crystal; space group; case; method; volume [Å³/atom]; lab value
tetragonal Ga₂InP₃ (gallium indium phosphide); I4̄m2, #119; -; PET-OMat-S (machine-learned potential); 22.6; -
rock-salt tantalum(IV) carbide; Fm3̄m, #225; under 2 GPa pressure; revTPSS; 11.0; TaC (Fm-3m) at ambient pressure: volume = 11.04 Å³/atom (diffraction)
WMoN2; P-6m2; -; PET-OMAD-S (machine-learned potential); 10.0; -
tetragonal BeSnS₂ (beryllium tin sulfide); P4̄m2, #115; -; DFT-r2SCAN; 21.6; -
CaSn; Cmcm; -; DFT-r2SCAN; 30.3; -
Al2Mo; P4/mmm; -; DFT-PBEsol; 18.7; -
tetragonal ordered Cd₀.₅Hg₀.₅Se; P4̄m2, #115; -; MS2; 29.0; -
zinc-blende CdSe; F-43m; -2.4% uniaxial strain along [001]; rSCAN; 28.6; unstrained CdSe (P63mc): volume = 28.05 Å³/atom (diffraction)
molybdenum (Mo); -; -; PW91; 15.9; volume = 15.59 Å³/atom (diffraction)
rock-salt lanthanum monoantimonide; Fm3̄m, #225; -; DFT (LDA); 33.0; volume = 33.93 Å³/atom (diffraction)
tetragonal TiPt₂Al intermetallic; P4mm, #99; -; DFT (LDA); 15.1; -
CsCl-type GaRu; -; +1% (110) biaxial strain; DFT (LDA); 13.3; unstrained GaRu (Pm-3m): volume = 13.64 Å³/atom (diffraction)